Simulation summary

Calculations on CuSiTe₂ (space group P3m1) with DFT-r2SCAN yield an E_f of 0.1 eV atom⁻¹.

Measurements on MoSe2 (P63/mmc) find a formation enthalpy of -234.2 kJ/mol (powder, 298.15 K, fluorine-combustion calorimetry). Calculations on MoSe2 (space group R3m) with HSE06+D3 yield an E_f of -0.8 eV atom⁻¹.

With DFT-r2SCAN, we obtain for AlTa₃O₃N₄ (space group Amm2) an E_f of -2.0 eV atom⁻¹.

Calculations on NaDy₂TaO₆ (space group R3) with r²SCAN+rVV10 yield an E_f of -3.4 eV atom⁻¹.

With r²SCAN+U, we obtain for RbCrV₃O₈ (space group Cm) an E_f of -2.4 eV atom⁻¹.

Calculations on La₂BiO₂ (space group Cmcm) with r²SCAN+rVV10 yield an E_f of -3.0 eV atom⁻¹.

With DFT-PBEsol, we obtain for Zr3Ti2Ir3 (space group P63/mcm) an E_f of -0.8 eV atom⁻¹.

Calculations on YIn₇N₈ (space group P3m1) with r²SCAN+rVV10 yield an E_f of -0.3 eV atom⁻¹.